crystal  space group  case  theory  remark  result  observed
Nb3Si5C4Ge4  Pm  -  DFT (PBEsol)  -  mean distance from the Nb site to its first shell of neighbours 2.218 Å  -
Li2SnTeO6  R3  -  SevenNet-l3i5 (machine-learned potential)  -  bulk modulus 122 GPa  -
Nb1 Ni1 Si1  F-43m  -  LAK  -  energy of formation -0.32 eV/atom  -
Ge2 O8 Si1 Sn1  C2/c  -  DFT (r2SCAN)  -  energy of formation -2.07 eV/atom  -
Cu2 In1 O4 Sc1  C2/m  +0.75% strain applied along the [001] axis  DFT (PBEsol)  -  volume 13.2 Å³/atom  -
Mg1 O3 Zn2  Cm  -  HSE06@PBE  -  theoretical band gap 3.19 eV  Mg1 O3 Zn2 (alloy, P63mc): band gap 3.99 eV (film, optical transmission)
Hf4AuAgAl6  C2/m  -  MACE-MPA-0 (machine-learned potential)  -  lowest optical phonon at the zone centre (negative if imaginary) 63.29 cm⁻¹  -
rock-salt ScN  Fm-3m  -  MACE-MPA-0 (machine-learned potential)  -  shear modulus (Hill average) 163.7 GPa; Young's modulus (Hill average) 381.8 GPa; elastic constant C11 384.1 GPa; elastic constant C12 94.14 GPa; elastic constant C44 177.4 GPa; Poisson's ratio (Hill average) 0.167  -
Hf1 Ir1 Si2  Pmma  -  DFT (PBE)  -  density 11.09 g/cm³; mean distance to the nearest neighbour 2.558 Å; lattice constant a 7.435 Å; lattice constant b 3.607 Å; lattice constant c 4.767 Å; mean distance from the Ir site to its 6 nearest neighbours 2.560 Å  -
TaVN2  P3m1  -  PET-OMAD-S (machine-learned potential)  without LO-TO splitting  top optical phonon 607 cm-1  -
alpha-Si3N4  -  +1% biaxial strain in (0001), no Poisson relaxation  PET-OMat-S (machine-learned potential)  -  energy relative to the unstrained cell 3.264 meV/atom; mean in-plane stress, positive in tension 4.990 GPa  -
Mg1 Mn1 Te2  P3m1  constrained to the MgZnTe2 lattice  rSCAN  -  largest spin moment on one atom 4.384 μB  -